Formula & Symmetry & Case & Method & Result & measured \\
\hline
Ba4ZnGaN4 & I41/amd & (100) surface & r2SCAN+rVV10 & surface energy σ 0.51 J m⁻² & - \\
Cu$_3$GeTa$_2$NbO$_{11}$ & C222$_1$, no. 20 & - & r2SCAN+U & magnetization M 0.00 μ_B/atom & - \\
HfPo & P4/nmm, no. 129 & - & r2SCAN+D4 & E$_{form}$ -0.51 eV atom⁻¹ & - \\
Bi2RuTe4 & R-3m & - & r2SCAN meta-GGA & clamped-ion dielectric permittivity ε(∞) 36.09 & - \\
YCoC & Pmmm, no. 47 & - & r2SCAN meta-GGA & bulk modulus 135 GPa & - \\
Bi4Ti3O12 & Pc & - & r2SCAN+U & cell volume per atom 12.9 Å³/atom & Bi4Ti3O12 (Fmmm): volume = 12.97 Å³/atom (diffraction) \\
TiNb$_2$C$_3$ & I4$_1$/amd, no. 141 & - & isotropic Eliashberg theory in r2SCAN & T$_c$ from the isotropic Eliashberg equations using r2SCAN with any SOC correction applied 6.9 K & - \\
SrPr3Te4 & Pm-3m & - & r2SCAN meta-GGA & cell volume per atom 33.8 Å³/atom & - \\
(BF3)(PF3) & P212121 & (201) surface & r2SCAN+rVV10 & surface energy σ 0.10 J m⁻² & - \\
Li$_2$MgSiS$_4$ & Pc, no. 7 & - & r2SCAN+rVV10 & cell volume per atom 20.1 Å³/atom & - \\
Rb2GeBr6 & Fm-3m & - & HSE06 hybrid DFT & computed band-gap energy 1.60 eV & - \\
MgSc$_3$Ti$_9$N$_{14}$ & R3, no. 146 & - & r2SCAN, for the best-conducting or the mean polarisation & lowest plasmon energy (best-conducting or mean polarization) 1.63 eV & - \\
Ni$_2$Al$_5$Te$_2$ & P-3m1, no. 164 & - & r2SCAN+rVV10 & magnetization M 0.00 μ_B/atom & - \\
RaB$_6$ & Pm-3m, no. 221 & - & r2SCAN meta-GGA & magnetization M 0.00 μ_B/atom & - \\
AgMgScSe$_3$ & R3m, no. 160 & - & r2SCAN meta-GGA & magnetization M 0.00 μ_B/atom & - \\
dinickel boride(312) & I4/mcm, no. 140 & no spin & r2SCAN meta-GGA & work function 5.10 eV & - \\